Computed values

Cu2GeO2 (C2/c, no. 15) was studied in MACE-MPA-0 (machine-learned potential), where its atomic volume equals 13 A^3/atom.

Pb2ZnH6 (I4/mmm) was studied in PET-OMAD-S (machine-learned potential), where its atomic volume equals 11 A^3/atom.

Experiment gives unstrained HoB2 (P6/mmm) a volume of 11.85 Å³/atom (diffraction). HoB2 (P6/mmm) (-1% biaxial strain in the (0001) plane) was studied in MACE-MPA-0 (machine-learned potential), where its atomic volume equals 12 A^3/atom.

Within PBE, MgHfTa2O8 (C2, no. 5) is found to have an atomic volume of 11 A^3/atom.

Within PET-OMAD-S (machine-learned potential), SbAlP2 (R3m, no. 160) is found to have an atomic volume of 25 A^3/atom.

When C (Fd-3m) is measured, the volume is 5.67 Å³/atom (303 K, diffraction). C (R-3m) (started as R-3m (form 1)) was studied in r2SCAN+rVV10, where its atomic volume equals 9 A^3/atom.

Within MACE-MPA-0 (machine-learned potential), SnSi2 (I4/mmm) (-1.5% biaxial strain in the (110) plane) is found to have an atomic volume of 19 A^3/atom.

Within PBE, TiSi2O6 (C222, no. 21) is found to have an atomic volume of 16 A^3/atom.